Simulation summary

HfSnS4 (C2/c)
functional: GGA-PBE
remark: doubtful
mean electron mass: 0.56 electron masses

In6Se7 (P21/m)
functional: PET-OMat-S (machine-learned potential)
volume: 27 Å³ per atom
lab value: In6Se7 (P21): volume 25.55 Å³/atom (diffraction)

Al$_4$Ga$_3$PAs$_6$ (Cm), +1% (100) biaxial strain
functional: GGA-PBE
volume: 24 Å³ per atom

LiSbTe$_2$ (R$\bar{3}$m)
functional: PW91
mean electron mass: 0.15 electron masses

FeCoPtNi (Pmmm), at 6 GPa
functional: GGA-PBE
net moment: 1.4 μB per atom
lab value: Fe0.25Co0.25Ni0.25Pt0.25 (alloy, Fm-3m) at ambient pressure: saturation moment per atom 1.456 μB (50 K, isothermal magnetization curve)

ferroelectric orthorhombic ZrO$_2$
functional: GGA-PBE
energy of formation: -3.4 eV per atom
lab value: ZrO2 (baddeleyite, P21/c): formation enthalpy -3.7915 eV/atom (298.15 K)

SbVS$_4$ (P3m1)
functional: DFT-LDA
remark: doubtful: it includes the strain energy of another functional's geometry
energy of formation: -0.5 eV per atom

wurtzite ZnS
functional: PBE+D3
calculated smallest direct gap: 2.444 eV
lab value: band gap 3.91 eV (2H, 2 K, gap at Gamma)